Calculated properties

Task: estimate the DD-RSH-CAM result for N substituting for P (site 4 of 4) in In3Al3P4As2 (P3m1) (1 in 12).
Answer: computed maximum gap around the Fermi energy 0.979 eV and computed gap between the highest occupied and lowest unoccupied levels 0.979 eV

Task: estimate the DFT-r2SCAN result for the (111) face of Rb$_2$OsF$_6$ (rubidium osmium fluoride) (Fm$\bar{3}$m) (t$_{film}$ = 14.9 Å) (remark: doubtful: the run may have ended in a false, metastable or unconverged electronic or spin state).
Answer: E$_{vac}$ − E$_F$ 3.91 eV

Q: What does HISS+SOC give for the (100) surface of MgHfBi (P4/nmm) (4.3 Å film)?
A: The computed energy band gap is 0.00 eV.

Q: What does mBEEF give for PtNi$_5$ intermetallic (P4/mmm) (remark: doubtful: it includes the strain energy of another functional's geometry)?
A: The ΔH$_f$ is -0.02 eV atom⁻¹.

Task: estimate the DFT-r2SCAN result for a Pt$_{B}$ center in boron nitride (BN) (F$\bar{4}$3m) (sublattice concentration 1/27).
Answer: a-axis length 3.669 Å, mean distance between the dopant and its 4 nearest neighbours 1.913 Å and volumetric strain based on volume per atom 5.011 %

Q: What does PET-OMat-S (machine-learned potential) give for Sc4Pd2NiZn (R-3m) (remark: without LO-TO splitting)?
A: The highest Γ-point phonon frequency is 235 cm⁻¹.

Task: estimate the DFT-r2SCAN result for a S$_{Se}$ center in titanium monoselenide (TiSe) (P$\bar{6}$m2) (sublattice concentration 1/18).
Answer: ΔE$_{sub}$ -0.64 eV

Task: estimate the DFT-PBEsol result for β-copper(II) pyrovanadate (remark: not the ground state).
Answer: volume per atom 13.3 Å^3/atom
Experiment gives Cu2V2O7 (C2/c) a volume of 13.30 Å³/atom (diffraction).

Q: What does DFT-r2SCAN give for a Sn$_{Ga}$ center in YCu$_3$Ga$_2$ intermetallic (P6/mmm) (sublattice concentration 1/12)?
A: The DOS within ~0.4 eV of E$_F$ is 0.420 states/eV per atom.

Q: What does PET-OMat-S (machine-learned potential) give for V3Mo2Pd (P4/mmm)?
A: The B$_0$ is 197 GPa.

Q: What does DFT-r2SCAN give for AlIn2B3P3Sb3 (P31m)?
A: The volume per atom is 21.0 Å^3/atom.

Task: estimate the DFT-HSE06 result for Mg substituting for Ba (20-fold site) in orthorhombic Ba2SiO4 (Pnma) (1 in 8).
Answer: computed maximum gap around the Fermi energy 5.509 eV and computed gap between the highest occupied and lowest unoccupied levels 5.509 eV

Task: estimate the DFT-PBEsol result for Ti$_6$Ga$_2$As (titanium gallium arsenide) (P$\bar{6}$2m).
Answer: DOS within ~0.2 eV of E$_F$ 0.803 states/eV per atom

Q: What does WC give for the (110) face of TaRu$_2$In intermetallic (Fm$\bar{3}$m) (t$_{film}$ = 8.9 Å)?
A: The E$_{vac}$ − E$_F$ is 4.55 eV.

Task: estimate the HSE12 result for the (001) surface of La2Au4Ag3 (Fmmm) (21.7 Å film).
Answer: E$_{vac}$ − E$_F$ 3.70 eV

Q: What does DFT-HSE06 give for the (110) surface of TaSi2C3 (Cmc21) (14.8 Å film) (remark: doubtful: it includes the strain energy of another functional's geometry)?
A: The surface energy is 2.52 J/m².

Task: estimate the DFT-HSE06 result for a B$_{Ge}$ center (site 5 of 6) in germanium(IV) sulfide (GeS$_2$) (Pc) (sublattice concentration 1/12).
Answer: computed maximum gap around the Fermi energy 2.571 eV, computed gap between the highest occupied and lowest unoccupied levels 0.544 eV, net magnetic moment of the simulation cell (spin only) 1 Bohr magnetons and largest on-site spin moment 0.241 Bohr magnetons
Experimentally, undoped GeS2 (phase not stated) has a band gap of 3.4 eV.

Q: What does DFT-r2SCAN give for Br substituting for O in Ag3NO3Se (R3c) (1 in 12)?
A: The d$_{avg}$ (doped site to nearest atom) is 2.496 Å and the volumetric strain based on volume per atom is 6.243 %.

Task: estimate the HSE03 result for AgAuPdSn intermetallic (P3m1).
Answer: computed energy band gap 0.00 eV

Task: estimate the MVS result for an As$_{Ir}$ center in VIr$_3$ intermetallic (Pm$\bar{3}$m) (As doping level: 16.7%).
Answer: DOS within ~0.4 eV of E$_F$ 0.712 states/eV per atom, DOS spin polarization near E$_F$ 55.79 %, net magnetic moment of the simulation cell (spin only) 2.128 Bohr magnetons and largest on-site spin moment 1.158 Bohr magnetons

Q: What does rev-vdW-DF2 give for a Ca$_{Hf}$ center in HfNi$_2$Si$_2$ (hafnium nickel silicide) (I4/mmm) (sublattice concentration 1/5) (remark: doubtful: it includes the strain energy of another functional's geometry)?
A: The ΔE$_{sub}$ is 0.76 eV.

Task: estimate the AM05 result for the (101) face of W$_4$Rh$_5$Zn intermetallic (P4/mmm) (t$_{film}$ = 5.4 Å) (remark: doubtful: it includes the strain energy of another functional's geometry).
Answer: surface energy 3.29 J/m²

Q: What does PET-OMat-S (machine-learned potential) give for RhNiSi$_4$ (rhodium nickel silicide) (R$\bar{3}$m)?
A: The c$_{44}$ is 34.22 GPa, the polycrystalline Poisson's ratio ν (Hill average) is 0.409, the isotropic aggregate V$_P$ is 6.017 km s⁻¹, the polycrystalline shear wave velocity is 2.356 km s⁻¹ and the elastic Debye temperature θ$_D$ is 327.5 K.

Task: estimate the DFT-r2SCAN result for Ba2Zn2GeSi (P-6m2).
Answer: a-axis length 4.390 Å, lattice constant c 9.794 Å, density ρ 5.141 g/cm3, ⟨d$_{NN}$⟩ 2.861 Å and avg. distance from Si to its 3 NNs 2.535 Å